crystal & symmetry & system & functional & remark & result & expt. \\
\hline
SrPbHf$_2$O$_6$ & Pmm2, orthorhombic & - & GGA-PBEsol & - & mass per unit volume 8.935 g/cm^3; mean nearest-neighbor separation 2.135 Å; a 4.097 Å; unit-cell edge length b 5.795 Å; cell length c 5.853 Å; average first-shell bond length around the Pb site 2.402 Å & - \\
PtPdSe4 & P21/c & - & rev-vdW-DF2 & - & mass per unit volume 7.668 g/cm^3; mean nearest-neighbor separation 2.447 Å; a 7.808 Å; unit-cell edge length b 5.785 Å; cell length c 5.921 Å; ∠(a, c) of the conventional cell 91.13 deg & - \\
Ca$_4$PSbO & Cmcm, orthorhombic & Amm2 ordering, 78% unlike pairs & GGA-PBEsol & - & mass per unit volume 3.370 g/cm^3; mean nearest-neighbor separation 2.596 Å; a 6.417 Å; unit-cell edge length b 15.66 Å; cell length c 6.455 Å & - \\
Na$_2$KScF$_6$ & Fm-3m, cubic & - & GGA-PBEsol & - & mass per unit volume 2.324 g/cm^3; mean nearest-neighbor separation 2.272 Å; a 8.869 Å; ⟨d$_{NN}$⟩ (Sc site, 6-fold coordination) 2.000 Å & - \\
Ru2Co2PdSi10 & R3m & - & r²SCAN & - & mass per unit volume 5.575 g/cm^3; mean nearest-neighbor separation 2.347 Å; a 3.804 Å; cell length c 50.42 Å; ⟨d$_{NN}$⟩ (Pd site, 8-fold coordination) 2.493 Å & - \\
SnGeO$_2$ & I4mm, tetragonal & - & r²SCAN+rVV10 & - & mass per unit volume 6.008 g/cm^3; mean nearest-neighbor separation 2.096 Å; a 5.199 Å; cell length c 18.27 Å & - \\
AgAu2In3 & P3m1 & - & GGA-PBEsol & - & mass per unit volume 11.32 g/cm^3; mean nearest-neighbor separation 2.842 Å; a 3.288 Å; cell length c 13.26 Å; ⟨d$_{NN}$⟩ (Ag site, 6-fold coordination) 2.852 Å & - \\
VTaSi$_2$ & Pmmm, orthorhombic & - & LDA & - & mass per unit volume 8.635 g/cm^3; mean nearest-neighbor separation 2.523 Å; a 3.355 Å; unit-cell edge length b 3.768 Å; cell length c 4.381 Å; ⟨d$_{NN}$⟩ (Ta site, 12-fold coordination) 2.724 Å & - \\
Mn$_2$IrCu & C2/m, monoclinic & - & GGA-PBEsol & - & mass per unit volume 12.29 g/cm^3; mean nearest-neighbor separation 2.561 Å; a 8.599 Å; unit-cell edge length b 2.681 Å; cell length c 4.373 Å; ∠(a, c) of the conventional cell 101.4 deg & - \\
MnVAsBi & P3m1, trigonal & - & GGA-PBEsol & - & mass per unit volume 8.970 g/cm^3; mean nearest-neighbor separation 2.548 Å; a 3.645 Å; cell length c 6.270 Å; ⟨d$_{NN}$⟩ (Bi site, 6-fold coordination) 2.777 Å & - \\
CrMnCl$_3$Br$_3$ & R3, rhombohedral & - & rev-vdW-DF2 & - & mass per unit volume 3.864 g/cm^3; mean nearest-neighbor separation 2.408 Å; a 6.170 Å; cell length c 17.71 Å; ⟨d$_{NN}$⟩ (Mn site, 6-fold coordination) 2.455 Å & - \\
HfZr3S8 & P-4m2 & - & GGA-PBE & - & mass per unit volume 4.716 g/cm^3; mean nearest-neighbor separation 2.551 Å; a 4.411 Å; cell length c 12.83 Å; ⟨d$_{NN}$⟩ (S site, 2-fold coordination) 2.551 Å & - \\
2H-WTe2 & P63/mmc & - & rVV10 & - & mass per unit volume 9.170 g/cm^3; mean nearest-neighbor separation 2.766 Å; a 3.594 Å; cell length c 14.22 Å; ⟨d$_{NN}$⟩ (Te site, 3-fold coordination) 2.766 Å & WTe2 (Pmn21): density 9.43 g/cm³ \\
YAl3O6 & R3 & - & GGA-PBEsol & - & mass per unit volume 4.594 g/cm^3; mean nearest-neighbor separation 1.906 Å; a 5.025 Å; cell length c 13.18 Å; ⟨d$_{NN}$⟩ (Y site, 6-fold coordination) 2.294 Å & - \\
AlCu & Imma, orthorhombic & - & GGA-PBE & - & mass per unit volume 5.463 g/cm^3; mean nearest-neighbor separation 2.588 Å; a 5.526 Å; unit-cell edge length b 7.696 Å; cell length c 5.177 Å & AlCu (η, C2/m): density 5.31 g/cm³ \\
Pb$_5$Hg$_3$S$_4$Se$_4$ & R3m, rhombohedral & - & GGA-PBE & - & mass per unit volume 6.309 g/cm^3; mean nearest-neighbor separation 2.770 Å; a 4.370 Å; cell length c 99.41 Å; ⟨d$_{NN}$⟩ (Pb site, 4-fold coordination) 2.932 Å & - \\
epsilon-gallium monotelluride & - & - & PBE+D3(BJ) & - & mass per unit volume 5.495 g/cm^3; mean nearest-neighbor separation 2.560 Å; a 4.082 Å; cell length c 16.53 Å; ⟨d$_{NN}$⟩ (Te site, 3-fold coordination) 2.681 Å & GaTe (monoclinic, C2/m): density 5.44 g/cm³ \\
Zr$_4$O$_7$Se & Pmm2, orthorhombic & - & GGA-PBEsol & - & mass per unit volume 5.710 g/cm^3; mean nearest-neighbor separation 2.086 Å; a 3.490 Å; unit-cell edge length b 3.753 Å; cell length c 12.34 Å; ⟨d$_{NN}$⟩ (Se site, 2-fold coordination) 2.562 Å & - \\
NaIn & Pm-3m, cubic & - & GGA-PBE & - & mass per unit volume 4.234 g/cm^3; mean nearest-neighbor separation 3.274 Å; a 3.781 Å; minimum pair distance r$_{min}$ around In sites 3.274 Å & NaIn (B32, Fd-3m): density 4.7 g/cm³ \\
MAB phase Mo$_2$AlB$_2$ & - & - & GGA-PBEsol & - & mass per unit volume 7.304 g/cm^3; mean nearest-neighbor separation 2.123 Å; a 3.058 Å; unit-cell edge length b 11.47 Å; cell length c 3.118 Å; ⟨d$_{NN}$⟩ (Mo site, 6-fold coordination) 2.307 Å & a = 3.061, b = 11.42, c = 3.143 Å (on the paper's own axes) \\
Ge4S5TeSe2 & Cm & - & GGA-PBEsol & - & mass per unit volume 4.889 g/cm^3; mean nearest-neighbor separation 2.468 Å; a 11.99 Å; unit-cell edge length b 7.292 Å; cell length c 6.842 Å; ∠(a, c) of the conventional cell 123.2 deg & - \\
ErYAgCd & F-43m, cubic & - & GGA-PBEsol & - & mass per unit volume 8.226 g/cm^3; mean nearest-neighbor separation 3.149 Å; a 7.273 Å; ⟨d$_{NN}$⟩ (Ag site, 8-fold coordination) 3.149 Å & - \\
indium(II) sulfide & Fm-3m, cubic & - & r²SCAN+D3(BJ) & - & mass per unit volume 5.536 g/cm^3; mean nearest-neighbor separation 2.803 Å; a 5.606 Å; minimum pair distance r$_{min}$ around In sites 2.803 Å & InS (Pnnm): density 5.18 g/cm³ \\
TiSi$_2$C$_2$Sn & P3m1, trigonal & - & rev-vdW-DF2 & - & mass per unit volume 4.758 g/cm^3; mean nearest-neighbor separation 2.076 Å; a 3.102 Å; cell length c 20.67 Å; average first-shell bond length around the Ti site 2.673 Å & - \\
NaHMn$_2$O$_5$ & Cm, monoclinic & - & GGA-PBE & not the ground state & mass per unit volume 3.407 g/cm^3; mean nearest-neighbor separation 1.729 Å; a 19.21 Å; unit-cell edge length b 3.804 Å; cell length c 2.862 Å; ∠(a, c) of the conventional cell 94.52 deg & - \\
alpha-gallium(III) phosphate & P3$_1$21, trigonal & - & GGA-PBE & - & mass per unit volume 3.370 g/cm^3; mean nearest-neighbor separation 1.599 Å; a 4.999 Å; cell length c 11.25 Å; minimum pair distance r$_{min}$ around Ga sites 1.842 Å & density 3.57 g/cm³ (α-quartz homeotype, single crystal, 298 K), a = 4.92 Å (powder, X-ray diffraction) \\
WSiO$_4$ & Pnna, orthorhombic & - & GGA-PBEsol & - & mass per unit volume 5.909 g/cm^3; mean nearest-neighbor separation 1.818 Å; a 5.310 Å; unit-cell edge length b 11.55 Å; cell length c 5.058 Å; ⟨d$_{NN}$⟩ (Si site, 4-fold coordination) 1.840 Å & - \\
Ta$_5$CrC$_3$Si$_3$ & Cm, monoclinic & - & GGA-PBEsol & - & mass per unit volume 11.41 g/cm^3; mean nearest-neighbor separation 2.225 Å; a 17.30 Å; unit-cell edge length b 3.107 Å; cell length c 5.843 Å; ∠(a, c) of the conventional cell 93.61 deg & - \\
Ta$_4$InTe$_4$Se$_4$ & F-43m, cubic & - & r²SCAN & - & mass per unit volume 8.034 g/cm^3; mean nearest-neighbor separation 2.609 Å; a 11.12 Å; ⟨d$_{NN}$⟩ (In site, 4-fold coordination) 2.703 Å & - \\
tungsten(VI) sulfide & Pm-3m, cubic & - & GGA-PBE & - & mass per unit volume 4.529 g/cm^3; mean nearest-neighbor separation 2.341 Å; a 4.683 Å; ⟨d$_{NN}$⟩ (S site, 2-fold coordination) 2.341 Å & - \\
W$_2$GeSiO$_8$ & Cmm2, orthorhombic & - & GGA-PBEsol & - & mass per unit volume 8.416 g/cm^3; mean nearest-neighbor separation 1.850 Å; a 6.188 Å; unit-cell edge length b 6.205 Å; cell length c 6.129 Å; ⟨d$_{NN}$⟩ (W site, 6-fold coordination) 2.012 Å & - \\
Cd$_2$STe & C2/m, monoclinic & - & GGA-PBEsol & - & mass per unit volume 6.798 g/cm^3; mean nearest-neighbor separation 2.727 Å; a 7.057 Å; unit-cell edge length b 12.16 Å; cell length c 6.935 Å; ∠(a, c) of the conventional cell 108.8 deg & - \\